Calculated properties

PBE run on copper(II) aluminate spinel finished: lattice constant a = 8.168 Å, density = 4.425 g/cm³, mean distance to the nearest neighbour = 1.936 Å, mean distance from Cu to its 4 nearest neighbours = 1.976 Å; vs observed: a = 8.076 Å (powder XRD), density 4.6 g/cm³ (spinel, X-ray density)
PBE run on ZnHgSTe (space group Cm) finished: lattice constant a = 7.365 Å, lattice constant b = 4.264 Å, lattice constant c = 14.50 Å, density = 6.299 g/cm³, mean distance to the nearest neighbour = 2.569 Å, mean distance from S to its 4 nearest neighbours = 2.515 Å
PBE run on fergusonite lanthanum orthoniobate finished: lattice constant a = 7.677 Å, lattice constant b = 11.72 Å, lattice constant c = 5.429 Å; vs observed: a = 7.358, b = 11.538, c = 5.213 Å (single crystal, single-crystal X-ray diffraction, on the paper's own axes)
PBE run on InHf3N4 (space group Pm-3m) finished: lattice constant a = 4.607 Å
PBE run on VNb2HfC4 (space group R3m) finished: lattice constant a = 3.153 Å, lattice constant c = 30.71 Å, density = 8.731 g/cm³, mean distance to the nearest neighbour = 2.207 Å, shortest distance between two atoms = 2.144 Å
PBE+D3(BJ) run on SnZrTe4 (space group P-3m1), Sb dopant on a Sn site (Sb_Sn), sublattice concentration 1/4 finished: lattice constant a = 3.990 Å, lattice constant c = 13.00 Å, mean distance from the doped site to its 6 nearest neighbours = 2.971 Å, change in volume per atom = -0.099 %
PBEsol run on Al3PSb2 (space group Cm), Sn dopant on a P site (Sn_P), sublattice concentration 1/5 finished: lattice constant a = 7.302 Å, lattice constant b = 12.63 Å, lattice constant c = 4.236 Å, mean distance from the doped site to its 4 nearest neighbours = 2.637 Å, change in volume per atom = 2.418 %
PBEsol run on wurtzite tin monocarbide, Sb dopant on a Sn site (Sb_Sn), sublattice concentration 1/18 finished: lattice constant a = 3.554 Å, lattice constant c = 5.821 Å, mean distance from the doped site to its 4 nearest neighbours = 2.158 Å, change in volume per atom = 0.506 %
PBEsol run on Ni2GeSi (space group Pmn2_1) finished: lattice constant a = 3.376 Å, lattice constant b = 5.253 Å, lattice constant c = 5.636 Å, density = 7.246 g/cm³, mean distance to the nearest neighbour = 2.296 Å, shortest distance between two atoms = 2.258 Å
PBEsol run on NiFe3 (space group Cmmm) (remark: doubtful) finished: lattice constant a = 2.875 Å
PBE run on Sn3Si4Ge7 (space group R3m) finished: lattice constant a = 4.145 Å, lattice constant c = 71.20 Å
PBEsol run on FeAl (space group Pm-3m) finished: lattice constant a = 2.846 Å, density = 5.966 g/cm³, mean distance to the nearest neighbour = 2.465 Å, shortest distance between two atoms = 2.465 Å; vs observed: a = 2.909 Å (CsCl type), density 5.56 g/cm³